When orthorhombic yttrium indium oxide is calculated with HISS+SOC, the computed minimum direct energy gap is 5.343 eV. We ran TASK on HfZrTiS6 (Cm, monoclinic) (+2.4% uniaxial deformation along [010], cell otherwise fixed) and found that its computed minimum direct energy gap is 1.099 eV. When Mg2Zn2STe3 (Pm, monoclinic) is calculated with M06-SX, the computed minimum direct energy gap is 1.625 eV. When NaCaCdSb (F-43m) is calculated with hybrid DFT (HSE06), the computed minimum direct energy gap is 0.257 eV. When ScGa2Al2N5 (R3m, rhombohedral) (under biaxial strain of +1% in the (0001) plane) is calculated with hybrid DFT (HSE06), the computed minimum direct energy gap is 3.710 eV, the energy difference ΔE with respect to the unstrained lattice is 3.012 meV atom⁻¹ and the average in-plane stress (σxx + σyy)/2 (tensile > 0) is 4.108 GPa. We ran DFT (r2SCAN) on RbAgH2I4 (I222, orthorhombic) and found that its computed minimum direct energy gap is 3.488 eV. When RbK4AuP2 (R-3m) is calculated with HISS, the computed minimum direct energy gap is 2.197 eV. We ran r2SCANh on titanium diselenide (P2_1/c, monoclinic) (remark: doubtful) and found that its computed minimum direct energy gap is 0.833 eV. Experimentally, TiSe2 (P-3c1) has a band gap of 0.15 eV (film, 1 layer, 10 K, ARPES). We ran hybrid DFT (HSE06) on CdPbP2 (I-42d, tetragonal) (at the lattice parameters of CdGeP2) and found that its computed minimum direct energy gap is 0.744 eV. We ran DD-PBE0 on K2LiIrBr6 (P-3m1) and found that its computed minimum direct energy gap is 4.388 eV. When Rb2TeCl4I2 (I4/mmm, tetragonal) (P = 4.5 GPa) is calculated with hybrid DFT (HSE06), the computed minimum direct energy gap is 2.538 eV. We ran B3LYP on B2NP (P-4m2) (+1% biaxial strain in the (001) plane) and found that its computed minimum direct energy gap is 2.180 eV. We ran MN12-SX on SrBe2PAs (I4mm) and found that its computed minimum direct energy gap is 1.173 eV. When In2Ga2Al3N7 (R3m, rhombohedral) is calculated with hybrid DFT (HSE06), the computed minimum direct energy gap is 1.739 eV. We ran r2SCAN+D4 on Ba2CaO3 (C2/c, monoclinic) and found that its computed minimum direct energy gap is 3.761 eV. When YScIn2N4 (C2/m) (+2.4% biaxial strain in the (001) plane) is calculated with DFT (r2SCAN), the computed minimum direct energy gap is 2.193 eV.